First-principles data

N (space group C2/c), +2% uniaxial strain along [001], other dimensions held by HSE06+D3(BJ) => computed minimum direct energy gap 9.719 eV [measured: N2 (Pa-3): optical gap 8.5 eV (film, 6 K, VUV absorption)]